rSCAN predicts that MnLiO₂ in P2/c has a largest atomic spin magnetic moment of 3.609 Bohr magnetons. When MnLiO2 (Pmmn) is measured, the ordered moment is 3.69 μB (for Mn, at 11 K, by neutron diffraction, on a powder).

DFT-LDA predicts that Sn₂SSe in Pmn2₁ (at 4 GPa) has a wavenumber of the lowest-lying optical phonon at the Brillouin zone centre (negative if imaginary) of 39.28 cm^-1.

HSE gives a sheet of WTe₂ a CBM depth below vacuum of 3.30 eV.

rev-vdW-DF2 gives Sn2SiS4 in P21/c a V/N of 24.1 Å³ per atom.

PET-OMat-S (machine-learned potential) predicts that MgCsF₃ in Pm3̄m has an arithmetic mean of the Voigt and Reuss shear moduli of 36.65 GPa, a Young's modulus E in the Hill approximation of 92.25 GPa, a stiffness matrix element C11 of 95.32 GPa, a stiffness matrix element C12 of 47.82 GPa, a stiffness matrix element C44 of 49.03 GPa and a Poisson's ratio (Voigt–Reuss–Hill average) of 0.258.

GGA-PBE predicts that WTiO4 in P21/c has a shortest bond length from Ti to its first coordination sphere of 2.015 Å and a longest Ti–neighbour distance in the first coordination sphere of 2.044 Å.

GGA-PBEsol predicts that AlGa₂AsSb₂ in P3m1 (remark: doubtful) has an arithmetic mean of the Voigt and Reuss shear moduli of 27.89 GPa, a Young's modulus E in the Hill approximation of 71.76 GPa, a stiffness matrix element C11 of 93.00 GPa, a stiffness matrix element C12 of 44.08 GPa, a stiffness matrix element C13 of 29.27 GPa and a stiffness matrix element C33 of 113.2 GPa.

GGA-PBE predicts that AlN in Fm3̄m has an energy relative to wurtzite of 172.1 meV atom⁻¹.

GGA-PBE predicts that open-framework Si (Si24) in Cmcm (-3.6% uniaxial strain along [010]) has a V/N of 21.5 Å³ per atom. When unstrained Si (Fd-3m) is measured, the volume is 20.02 Å³/atom (298 K, diffraction).

HSEsol predicts that AlScO₃ in R32 (R3 order with 43% unlike pairs) (remark: doubtful: it includes the strain energy of another functional's geometry) has an E − E(R3c ordering) of 48.11 meV atom⁻¹.

SCAN gives hexagonal BN (+1.6% uniaxial strain along [11-20]) a CBM effective mass of 0.53 mₑ.

r²SCAN gives NbAlSr₂O₆ in P4/mmm a V/N of 12.0 Å³ per atom.

GGA-PBE predicts that PbSc₃C in Pm3̄m (+1.5% biaxial strain in the (001) plane) has a V/N of 19.4 Å³ per atom.

HSE06+D3(BJ) predicts that a sheet of CdGeCl₆ (on the lattice of CdSiCl6) has a theoretical minimum direct band gap of 3.948 eV.

PET-OMat-S (machine-learned potential) gives V₂WHfSi₄ in Pm a V/N of 14.5 Å³ per atom.

SevenNet-l3i5 (machine-learned potential) gives Ga2AlInS6 in Cm a V/N of 22.4 Å³ per atom.